SnGe<sub>4</sub>SeTe<sub>4</sub> (Cm), under biaxial strain of -3% in the (100) plane by rVV10 → electron effective mass 0.18 m0
Sc<sub>2</sub>InN<sub>3</sub> (I4/mmm), uniaxially strained by -1.5% along [001] by PBE → volume 12.0 Å^3/atom
CaGa<sub>2</sub>PbO<sub>6</sub> (R-3), at p = 3 GPa by HSE06@PBE → calculated energy band gap 3.77 eV
Hf<sub>2</sub>Ti<sub>2</sub>C<sub>3</sub>N (R-3m), under biaxial strain of +2% in the (0001) plane by PET-OMat-S (machine-learned potential) → volume 11.6 Å^3/atom
rock-salt SrSe (Fm-3m) by PBEsol → calculated direct gap E<sub>g</sub>,dir 2.620 eV [measured: smallest direct gap 4.47 eV (single crystal, optical spectra)]
PtAu<sub>2</sub>CoSi<sub>4</sub> (Pm) by PBE → calculated energy band gap 0.00 eV
B7N6As (I-4m2) by SevenNet-l3i5 (machine-learned potential) (remark: doubtful: it relaxed to a cell whose proportions differ from the given one's by over 8%) → incompressibility 296 GPa
Ge2SSe (Amm2) by rev-vdW-DF2 → volume 21.6 Å^3/atom
BaSrZr<sub>2</sub>O<sub>6</sub> (Fm-3m), under biaxial strain of -1.6% in the (001) plane by PET-OMAD-S+D3(BJ) (machine-learned potential) → E<sub>strain</sub> 8.977 meV per atom, avg. in-plane stress (+ = tension) -6.594 GPa
Pb3Zr2O7 (I4/mmm), at 3 GPa by r2SCAN → volume 14.9 Å^3/atom
marcasite FeS2 (Pnnm), +1.5% biaxial strain in the (001) plane by PBE → lowest Γ-point phonon frequency excluding acoustic modes (imaginary reported as negative) 197.0 cm-1
Sc<sub>2</sub>InGaO<sub>6</sub> (R3) by PBE (remark: doubtful: it includes the strain energy of another functional's geometry) → formation energy -2.61 eV/atom
B2 ScRu, at p = 4 GPa by TPSS (remark: without LO-TO splitting) → highest Γ-point phonon frequency 234 cm-1
GaAl<sub>7</sub>N<sub>8</sub> (P3m1), at p = 4.5 GPa by PBE → directionally averaged hole effective mass (harmonic mean) 0.803 m0
L12 AgPt<sub>3</sub> by PBE (remark: doubtful) → mean carrier speed at the Fermi energy 3.801 10⁵ m/s
RuRhCo<sub>2</sub> (P3m1), under biaxial strain of -1.5% in the (0001) plane by rSCAN → density of electronic states g(E) within roughly 0.2 eV on either side of the Fermi level 0.958 states/eV per atom, mean carrier speed at the Fermi energy 3.792 10⁵ m/s, degree of spin polarisation around E<sub>F</sub> -19.61 %, maximum local spin moment 1.908 Bohr magnetons